Computed values

[GGA-PBE] B2 TiZn (Pm-3m): volume = 15.6 Å³/atom
[PET-OMat-S (machine-learned potential)] Mo, started as bcc: volume = 15.8 Å³/atom [experiment: volume = 15.57 Å³/atom (diffraction)]
[rev-vdW-DF2] MnPS3 (C2/m, #12), +2.25% uniaxial strain along [010]: volume = 20.2 Å³/atom
[GGA-PBEsol] Hf2SrBaO6 (Amm2, #38): volume = 13.9 Å³/atom
[r2SCAN+D3(BJ)-ATM] trigonal Te (P3_121, #152), +2.4% biaxial strain in the (0001) plane: volume = 35.9 Å³/atom [experiment: unstrained Te (P3221): volume = 33.77 Å³/atom (diffraction)]
[r²SCAN] Ba2SbTaO6 (P4/mmm, #123), at 8 GPa: volume = 14.3 Å³/atom
[GGA-PBEsol] SiGe (Cm, #8), at 1 GPa: volume = 21.2 Å³/atom
[MACE-MPA-0 (machine-learned potential)] NbNiAl2 (Fm-3m): volume = 14.1 Å³/atom
[MACE-MPA-0 (machine-learned potential)] ZrPbS3 (P4mm, #99): volume = 26.9 Å³/atom [experiment: ZrPbS3 (Pnma): volume = 23.63 Å³/atom (diffraction)]
[GGA-PBE] Ti2WHfO8 (P-4m2, #115): volume = 12.6 Å³/atom
[DFT-LDA] hcp Ni (P63/mmc): volume = 10.1 Å³/atom [experiment: Ni (Fm-3m): volume = 10.94 Å³/atom (diffraction)]
[SevenNet-l3i5 (machine-learned potential)] BiLi2AsF12 (P-1, #2), +1.6% biaxial strain in the (001) plane: volume = 14.2 Å³/atom
[GFN1-xTB (tight binding)] Ti4C3N (R-3m, #166), -0.75% biaxial strain in the (0001) plane: volume = 9.6 Å³/atom
[SevenNet-0 (machine-learned potential)] Zn5MgO6 (C222, #21): volume = 12.4 Å³/atom
[r²SCAN] GeAs2S2Te2 (Cm, #8), at 4 GPa: volume = 24.3 Å³/atom
[GGA-PBEsol] Fe4CoPdNi2 (Amm2), +4.5% biaxial strain in the (001) plane: volume = 12.1 Å³/atom